Computed values

According to HSE06, corrected for spin-orbit coupling, AsSeI in #14 (remark: it relaxed far from the starting structure) has a calculated smallest direct band-gap energy E_g,dir of 2.51 eV. At the PBEsol level, EuBiW₂O₉ in #62 shows a cell parameter a of 32.549 angstrom, a lattice parameter b of 5.664 angstrom and a cell parameter along the c axis of 3.941 angstrom. In experiments on EuBiW2O9 (Pnma), a = 32.295, b = 5.652, c = 3.985 Å (293 K, diffraction, on the paper's own axes). According to HSEsol, chalcopyrite zinc tin diarsenide has a calculated energy band gap of 0.73 eV. Experimentally, ZnSnAs2 (I-42d) has a band gap of 0.73 eV (chalcopyrite, 300 K). At the PBE+D3 level, Tb3Fe5O12 in Ia-3d shows a bulk modulus of 154 GPa. According to r2SCAN, Zr₂InC MAX phase in #194 has a shear modulus (isotropic average) of 88.8 GPa, an E_iso of 216 GPa, a polycrystalline Poisson's ratio ν of 0.216, a second-order elastic constant C11 of 264 GPa, a second-order elastic constant C12 of 66.0 GPa and a second-order elastic constant C13 of 62.2 GPa. According to vdW-DF3-opt2, infinite-layer LaNiO₂ has a second-order elastic constant C33 of 250 GPa, a second-order elastic constant C44 of 48.5 GPa and a second-order elastic constant C66 of 80.8 GPa. According to r2SCAN+rVV10, chalcostibite copper antimony disulphide has a top Γ-point phonon frequency ν_max with the long-range dipole-dipole (LO-TO) correction of 348 cm-1. At the vdW-DF2 level, NaAlGe in #129 shows a mean atomic volume of 22.8 Å3/atom. In the lab, it shows a volume of 21.46 Å³/atom (diffraction). According to HISS, Pb₄V₂O₄(Se₂O₅)(SeO₃)₄ in #43 (r²SCAN-relaxed geometry) has a calculated smallest direct band-gap energy E_g,dir of 4.12 eV. According to PET-OMATPES (a learned potential that was trained on r2SCAN), at its own relaxed structure and not DFT's, molybdenum(III) bromide (MoBr₃) in #59 (remark: in space group P6_3/mcm) has a mean atomic volume of 31.1 Å3/atom. Measurements on it find a volume of 28.70 Å³/atom (298 K, diffraction). According to LDA, PbF2 in Fm-3m has a second-order elastic constant C33 of 124 GPa, a second-order elastic constant C44 of 24.4 GPa and a second-order elastic constant C66 of 24.4 GPa. Experiment gives it a C44 of 24.54 GPa (fluorite, single crystal). At the optB88-vdW level, half-Heusler titanium cobalt antimonide in #216 shows a mean atomic volume of 17.0 Å3/atom.